crystal; space group; method; remark; ΔHf [eV atom⁻¹]; experiment
DyFePt₄; P6̄m2; PET-OMat-S (machine-learned potential); -; -0.57; -
ordered In₀.₅Ga₀.₅As; P3m1; DFT (PBE); -; -0.26; -
MoRhCo₂; P3m1; vdW-DF-cx; doubtful: it includes the strain energy of another functional's geometry; 0.09; -
BaCaRuO4; I4mm; DFT (PBE); -; -2.02; -
Zr4In2BO; P-3m1; DFT (PBEsol); -; -0.97; -
Bi2O3; P-3m1; MACE-MPA-0 (machine-learned potential); -; -1.34; Bi2O3 (monoclinic, P21/c): formation enthalpy = -574 kJ/mol (298 K)
WGe2; I4/mmm; DFT (PBE); -; 0.14; -
BiRuO₃; P4mm; MACE-MPA-0 (machine-learned potential); doubtful: it includes the strain energy of another functional's geometry; -0.97; -
Y5Al2N7; R-3m; RPBE; doubtful: it includes the strain energy of another functional's geometry; -1.42; -
KBiTe₂; R3̄m; DFT (r2SCAN); -; -0.73; -
WTiO₄; P2/c; DFT (r2SCAN); doubtful: it includes the strain energy of another functional's geometry; -2.65; -
platinum silicide (PtSi); Pm3̄m; DFT (PBE); doubtful: it includes the strain energy of another functional's geometry; -0.19; PtSi (Pnma): formation enthalpy = -120 kJ/mol, or -0.62 eV/atom (298.15 K)
AgCu₂Co; P6̄m2; DFT (PBEsol); -; 0.22; -
zirconium silicate (ZrSiO₄); P2₁/m; DFT (PBE); doubtful: it includes the strain energy of another functional's geometry; -2.90; ZrSiO4 (phase not stated): formation enthalpy = -2034.7 kJ/mol, or -3.5147 eV/atom (298 K)
Ge₄WZrO₈; P2/m; DFT (PBE); doubtful: it includes the strain energy of another functional's geometry; -1.66; -
TaMoS₄; R3m; optB88-vdW; -; -1.30; -